DFT results

compound; symmetry; case; functional; volume [Å³/atom]; experiment
Ge2VO6; P42/mnm; -; DFT-PBE; 9.8; -
As2 Ca1 Cu2 Mg1; No. 164; -; DFT-r2SCAN; 18.1; -
Br2 Cl2 Nb1; No. 2; -; r2SCAN+D4; 28.1; -
Cl3 Cs1 V1; No. 221; -; r2SCAN+rVV10; 25.4; Cl3 Cs1 V1 (P63/mmc): volume 27.28 Å³/atom (diffraction)
NaCl-type HgS; -; -; DFT-PBE; 21.6; HgS (F-43m): volume 25.05 Å³/atom (diffraction)
CsOH·4H₂O; No. 38; -; r2SCAN+rVV10; 9.1; -
B4 Sc3 Zn1; No. 187; -; DFT-r2SCAN; 12.5; -
Ge6 Ir7 Y4; No. 229; -; DFT-r2SCAN; 17.2; -
Pd2 Si1; No. 139; spin-unpolarized; DFT-r2SCAN; 15.3; Pd2 Si1 (P-62m): volume 13.94 Å³/atom (diffraction)
S3 Th2; No. 62; -; DFT-r2SCAN; 23.5; volume 23.61 Å³/atom (diffraction)
F6 K1 Pd2 Rb1; No. 225; -; DFT-r2SCAN; 15.7; -
Co1 F5 O1 Sb1; No. 13; -; r2SCAN+U; 12.9; -
perovskite YVO₃; No. 62; -; DFT-HSE06; 11.2; volume 11.14 Å³/atom (diffraction)
1T-Ta₂CS₂; -; -; DFT-r2SCAN; 16.6; -
F5 Fe1 Na3; No. 15; -; r2SCAN+U; 12.1; -
S2 Sc1 Y1; No. 166; -; DFT-r2SCAN; 19.4; -
Bi1 Nb1 O6 Si1; No. 149; -; DFT-r2SCAN; 12.1; -
half-Heusler ZrCoSb; -; -; DFT-r2SCAN; 18.6; -
F6 Mn1 V1; No. 14; -; DFT-r2SCAN; 13.3; -
B4 Re1 V1 W2; No. 25; -; DFT-r2SCAN; 9.9; -
Co2 Ga1 Ni1; No. 139; -; DFT-r2SCAN; 11.4; -
Li3 S4 Sb1; No. 215; -; DFT-r2SCAN; 21.7; -
Bi1 Cu1 S3 Sr1; No. 59; -; DFT-r2SCAN; 23.6; -
As8 P8 Te4; No. 2; spin-unpolarized; DFT-r2SCAN; 29.9; -
Ag2 F6 Rb1; No. 41; -; DFT-r2SCAN; 15.9; -
rhombohedral K₂Sn₂O₃; -; -; DFT-PBE; 22.5; volume 21.28 Å³/atom (diffraction)
Ni3O4; Imma; -; r2SCAN+U+rVV10; 9.7; -
Zn2AlGe2As5; C2; -; DFT-r2SCAN; 22.6; -
Na2MnBr4; Cmmm; -; r2SCAN+U+rVV10; 27.7; -
Y3Ni7Be2; R-3m; -; DFT-PBEsol; 13.3; -
Co1 O4 Ta1; No. 109; spin-unpolarized; r2SCAN+U; 10.3; -
Co19 O20; No. 2; -; r2SCAN+U; 9.8; -